Calculated properties

mBEEF run on VSn2Se6 in R-3 (remark: not the ground state; doubtful: it includes the strain energy of another functional's geometry) finished: energy of formation = -0.31 eV per atom
DFT-LDA run on rocksaline MgMoN2, at 6 GPa finished: volume = 9.1 Å³ per atom [experimental value: MgMoN2 (P63/mmc) at ambient pressure: volume = 9.68 Å³/atom (298 K, diffraction)]
DFT-LDA run on α-elemental tin in Fd-3m, under biaxial strain of +1.2% in the (001) plane finished: density of states within about 0.2 eV of the Fermi level = 0.073 states/eV per atom, energy relative to the unstrained cell = 1.790 meV/atom, mean in-plane stress, positive in tension = 0.722 GPa
DFT (PBEsol) run on CsZn4BiAs2 in P4/mmm, at 0.5 GPa finished: lowest optical phonon at the zone centre (negative if imaginary) = -37.96 cm⁻¹
HSE06 hybrid DFT run on CdHgSTe in Pmm2, +0.8% biaxial strain in the (001) plane finished: calculated band gap = 0.33 eV
PBEsol+D3(BJ) run on BaHN in I4mm finished: calculated band gap = 1.55 eV
DFT (PBEsol) run on Al2SSe2 in Cc, under biaxial strain of +1% in the (010) plane finished: lowest optical phonon at the zone centre (negative if imaginary) = 65.71 cm⁻¹, mean electronic relative permittivity = 5.750, long-wavelength refractive index (mean over directions) = 2.398
DFT-LDA run on Cu4Zn2SiGeSe5S3 in P1 (remark: doubtful: the gap is so narrow that the bands may be inverted) finished: hole mass (harmonic mean over directions) = 0.215 m_e
DD-r2SCANH run on Ca2CdZnSe4 in R3m finished: calculated band gap = 2.76 eV
revTPSS run on ordered Sn0.25Ge0.75 in R3m, under biaxial strain of +1.5% in the (0001) plane finished: density of states within about 0.2 eV of the Fermi level = 0.060 states/eV per atom, energy relative to the unstrained cell = -7.622 meV/atom, mean in-plane stress, positive in tension = 2.104 GPa
r2SCAN meta-GGA run on ordered Hg0.5Zn0.5S in Pna2_1 finished: lattice constant a = 6.877 Å, lattice constant b = 8.001 Å, lattice constant c = 6.548 Å, density = 6.086 g/cm³, mean distance to the nearest neighbour = 2.389 Å, mean distance from S to its 4 nearest neighbours = 2.451 Å
PET-OMAD-S (machine-learned potential) run on stannite BeCu2SnS4 finished: bulk modulus = 81 GPa